DFT results

With PBEsol, we obtain for the Zn_Ag defect in Bi₂AgIrLu₂ (space group R3m) (1 out of 4) a cell length a of 4.680 Å, a cell parameter along the c axis of 22.89 Å, a mean dopant-site bond length (CN = 8) of 2.911 Å and a relative change in mean atomic volume of -0.001 %.
With PBEsol, we obtain for Ta substituting for Mo in a sheet of MoSe2 (under +0.5% of biaxial strain in its plane, 1 in 12) a cell length a of 3.283 Å, a thickness between the outermost atoms of 3.357 Å, a mean dopant-site bond length (CN = 6) of 2.560 Å and a change in the in-plane area per atom of 0.000 %.
With PBEsol, we obtain for InAl₅N₆ (space group C2/m) a cell length a of 5.113 Å, a lattice parameter b of 8.866 Å, a cell parameter along the c axis of 5.106 Å, a theoretical density of 5.079 g/cm3, a mean nearest-neighbor separation of 2.007 Å and a lattice angle β of the conventional cell of 109.5 deg.
Calculations on a (010) slab of IrTiSi₂ (approximately 9 Å thick, indexed in the unit cell of the ordered structure) with PBEsol yield a cell length a of 3.824 Å, a lattice parameter b of 6.282 Å, a mean nearest-neighbor separation of 2.385 Å and a thickness between the outermost atoms of 8.739 Å.
Calculations on the Ag_Hg defect (site 3 of 3) in Hg₃CdMgS₅ (space group Imm2) (doped with 6.67% silver) with r²SCAN yield a cell length a of 4.143 Å, a lattice parameter b of 4.139 Å, a cell parameter along the c axis of 29.22 Å, a mean dopant-site bond length (CN = 4) of 2.528 Å and a relative change in mean atomic volume of -0.501 %.
Calculations on the N_C defect in calcium carbide-II (doped with 6.25% nitrogen) with r²SCAN yield a cell length a of 6.615 Å, a lattice parameter b of 4.164 Å, a cell parameter along the c axis of 7.166 Å, a mean separation between the doped site and its nearest neighbour (NN) of 1.188 Å and a relative change in mean atomic volume of -1.982 %.
Calculations on O3-NaRhO2 (space group R-3m) with PBEsol yield a cell length a of 3.122 Å and a cell parameter along the c axis of 15.23 Å. In experiments on it, a = 3.097, c = 15.527 Å (diffraction).
With PBEsol, we obtain for the Co_Ti defect in Fe₅Ti₃ (space group Im3̄m) (doped with 8.33% cobalt) a cell length a of 5.757 Å, a mean dopant-site bond length (CN = 8) of 2.467 Å and a relative change in mean atomic volume of -0.266 %.